SevenNet-0 (machine-learned potential) run on Ni2Si (I4/mmm) (remark: doubtful) finished: lowest optical phonon at the zone centre (negative if imaginary) = 210.7 cm⁻¹
GFN1-xTB (tight binding) run on Ti2CN (R-3m), uniaxial strain ε = +1.6% along [0001] finished: volume = 10 Å³/atom
r2SCAN meta-GGA run on VTiGe2 (Pmmm) finished: density of states within about 0.2 eV of the Fermi level = 0.654 states/eV per atom, mean Fermi velocity = 3.963 10⁵ m/s
PBE+D3 run on ZnGaInO4 (R3m) finished: mean electron mass = 0.18 m_e; vs experiment: ZnGaInO4 (amorphous): electron mass = 0.34 m_e
PBE+D2 run on FeCl2 (C2/m) (remark: not the ground state) finished: largest spin moment on one atom = 3.431 μB; vs experiment: FeCl2 (hexagonal, R-3m): ordered moment = 4.4 μB (for Fe, neutron diffraction)
r2SCAN+D3(BJ) run on InSc2N3 (P-3m1), under uniaxial strain of +2% in the [0001] direction, other dimensions fixed finished: theoretical band gap = 1.3 eV
DFT (PBEsol) run on InMn3N (Pm-3m) finished: net moment = 0.6 μB/atom; vs experiment: saturation moment per atom = 0.618 μB (perovskite, ferromagnetic, per Mn atom)
r2SCAN meta-GGA run on cuprite Cu2O, biaxially strained by +2.4% in the (110) plane finished: mean electron mass = 0.97 m_e; vs experiment: unstrained Cu2O (Pn-3m): electron mass = 0.96 m_e
PBE+D3(BJ) run on Al2SbPO8 (P222) (remark: doubtful) finished: hole mass (harmonic mean over directions) = 3.663 m_e
DFT (PBEsol) run on Ni3Pt3Fe2 (Pmm2), biaxially strained by +2.4% in the (001) plane finished: lattice constant a = 3.728 Å, lattice constant b = 5.416 Å, lattice constant c = 5.141 Å, density = 13.97 g/cm³, mean distance to the nearest neighbour = 2.483 Å, shortest distance from Pt to its first shell of neighbours = 2.447 Å
EAM (force field) run on 4H-Cu (P6_3/mmc) (remark: without LO-TO splitting) finished: top optical phonon = 269 cm-1
rev-vdW-DF2 run on Ni3PdGe2Si2 (Pm) finished: density of states within about 0.2 eV of the Fermi level = 0.295 states/eV per atom
DFT-LDA run on ReZrS3Te (P3m1) finished: volume = 20 Å³/atom
DFT (PBEsol) run on SiGe (Cm) finished: shortest distance from Ge to its first shell of neighbours = 2.374 Å, longest distance from Ge to its first shell of neighbours = 2.468 Å
rev-vdW-DF2 run on MnBN2 (P-3m1), at a pressure of 8 GPa (remark: doubtful) finished: spin polarisation near the Fermi level = -34.18 %, largest spin moment on one atom = 0.321 μB
DFT (PBE) run on Ga3AlAs2Bi2 (Pm) finished: volume = 28 Å³/atom
DFT (PBE) run on C15 ScAl2 (Fd-3m), at 10 GPa finished: volume = 17 Å³/atom
r2SCAN meta-GGA run on thortveitite-type In2Ge2O7, at a pressure of 6 GPa finished: longest distance from In to its first shell of neighbours = 2.201 Å, change in volume = -3.867 %
DFT (PBEsol) run on B2 IrAl (remark: doubtful: the average over energy may be far from the value at the Fermi level itself, and can even change the other way) finished: density of states within about 0.2 eV of the Fermi level = 0.311 states/eV per atom
DFT (PBE) run on alpha-quartz GeO2 (P3221) finished: lattice constant a = 5.089 Å, lattice constant c = 5.766 Å, density = 4.031 g/cm³, shortest distance from Ge to another atom = 1.766 Å; vs experiment: a = 4.972, c = 5.648 Å (quartz type), density = 4.28 g/cm³ (hexagonal quartz-like)
r2SCAN meta-GGA run on NbWSi4 (C2/m) (remark: doubtful: it includes the strain energy of another functional's geometry) finished: energy of formation = -0.4 eV/atom
HSE06@PBE run on MgSrH4 (Cmc2_1), at a pressure of 4 GPa finished: theoretical band gap = 3.5 eV
r2SCAN meta-GGA run on CrNa4O4 (P-1) finished: largest spin moment on one atom = 1.850 μB
DFT (PBEsol) run on ZrAl2SrO6 (R32), at a pressure of 4 GPa finished: volume = 10 Å³/atom
PBE+D3 run on LuF3 (P-3m1), under uniaxial strain of -3.6% in the [0001] direction, other dimensions fixed finished: energy relative to the unstrained cell = 20.06 meV/atom, uniaxial stress, positive in tension = -13.41 GPa
DFT (PBEsol) run on cubic TiO2 (Fm-3m) finished: volume = 9 Å³/atom; vs experiment: TiO2 (P42/mnm): volume = 10.41 Å³/atom (diffraction)
rev-vdW-DF2 run on PtTe2 (P-3m1) (remark: without LO-TO splitting) finished: top optical phonon = 164 cm-1
DFT-LDA run on body-centered cubic Ta finished: volume = 17 Å³/atom; vs experiment: volume = 18.06 Å³/atom (diffraction)
DFT (PBEsol) run on Ta3Nb3C2N4 (Cm) finished: volume = 11 Å³/atom
DFT (PBE) run on Ho6Ni2Sn (Immm) finished: energy of formation = -0.4 eV/atom
SevenNet-0 (machine-learned potential) run on SnIn3Cu2Au2 (Pmm2) finished: bulk modulus = 65 GPa
r2SCAN meta-GGA run on Ta2SbAsO10 (Pm), at 10 GPa finished: volume = 13 Å³/atom